Computed values

crystal & symmetry & case & theory & remark & result & expt. \\
\hline
ZnGa2SnN4 & Pc & (010) surface & r2SCAN meta-GGA & - & ionization potential 5.7 eV & - \\
Ba10Au3I17 & P21/m, #11 & - & r²SCAN+rVV10 & - & density 5.69 g/cm³; cohesive energy 3.81 eV/atom & - \\
Sc6Rh8Hg3 & P4/mmm & - & r2SCAN meta-GGA & - & density 9.59 g/cm³; energy above competing phases 40 meV/atom; cohesive energy 4.84 eV/atom; states at Fermi level 0.30 per eV per atom & - \\
NiIn3(10-10) & P-3m1, #164 & non-spin-polarized & RPBE & - & work function 3.7 eV & - \\
Sc4GeN3 & P4mm, #99 & - & a learned potential, on a structure that the potential relaxed and DFT didn't & - & volume by a learned potential, on a structure that it relaxed and DFT didn't 14.21 Å³ per atom; formation energy by a learned potential, on a structure that it relaxed and DFT didn't -1.505 eV per atom; energy above rivals by a learned potential, on a structure that it relaxed and DFT didn't 301 meV per atom & - \\
LiAgInAlO4 & P21/m & (101) surface & r2SCAN meta-GGA & - & surface energy 0.9 J/m² & - \\
Ca3Mg2As3 & P63/mcm, #193 & - & r²SCAN+rVV10 & the magnetic order is undecided & largest atomic moment 0.06 μB; magnetisation 0.05 T; size of the spin polarisation at Fermi level 58 % & - \\
monoclinic Cu2SiS3 & - & - & HSE06 hybrid DFT & - & calculated band gap 2.5 eV & band gap = 2.56 eV (powder) \\
Cd2Al2Te5 & C2, #5 & neutral vacancy on the Cd sublattice & r²SCAN+rVV10 & - & change of the net moment by a vacancy 1.98 μB & - \\
Ni7Ge3 & C2/m, #12 & - & r2SCAN meta-GGA & - & volume 11 Å³ per atom & - \\
Ge3Ir2S3(4-3-11) & R-3, #148 & - & r2SCAN meta-GGA & - & surface energy 1.1 J/m² & - \\
Fe2O3 & Pna21, #33 & - & r²SCAN+U & - & density 4.97 g/cm³; energy above competing phases 34 meV/atom & Fe2O3 (hematite, R-3c): density = 5.26 g/cm³ (from specific gravity) \\